DFT results

Compound  Space group  System  Functional  Remark  Result  experimental value
La4Mg3Ga  R-3m  +3% uniaxial strain along [1-100]  DFT (r2SCAN)  -  lowest optical-branch frequency at the BZ center (negative for an imaginary mode) 59.34 cm-1  -
1T-titanium disulphide  -  -2% [112̄0] uniaxial strain  GFN1-xTB (tight binding)  doubtful: it relaxed to a cell whose proportions differ from the given one's by over 8%  DOS within ~0.2 eV of EF 1.637 states/eV per atom; avg. Fermi velocity vF 0.491 10⁵ m/s; elastic strain energy 2.197 meV atom⁻¹; σ_uniaxial (tensile > 0) -2.019 GPa  -
trigonal Ti₂RhAl₃  No. 156  -  hybrid DFT (HSE06)  -  lowest optical-branch frequency at the BZ center (negative for an imaginary mode) 53.53 cm-1  -
cubic LiVOsPb  No. 216  -  RPA@r2SCAN  -  formation energy per atom 0.10 eV/atom  -
RuB2  Pmmn  +1% biaxial strain in the (010) plane, other dimensions held  hybrid DFT (HSE06)  -  computed VBM–CBM gap 0.00 eV  unstrained RuB2 (orthorhombic layered, puckered boron honeycomb, Pmmn): band gap = 0 eV (metallic, no gap)
tetragonal TiVN  No. 129  -  MACE-MPA-0 (machine-learned potential)  -  C44 105.9 GPa; Poisson's ratio (Voigt–Reuss–Hill average) 0.264; polycrystalline longitudinal sound velocity 8.085 km s⁻¹; polycrystalline shear wave velocity 4.576 km s⁻¹; θD^el 681.1 K  -
tetragonal AlPd₂  No. 139  -  PET-OMAD-S (machine-learned potential)  -  lowest optical-branch frequency at the BZ center (negative for an imaginary mode) 117.8 cm-1  -
monoclinic Rb₂BaThTe₄  No. 10  -  TASK  doubtful  directional harmonic mean hole mass ⟨1/mh*⟩⁻¹ 0.733 mₑ  -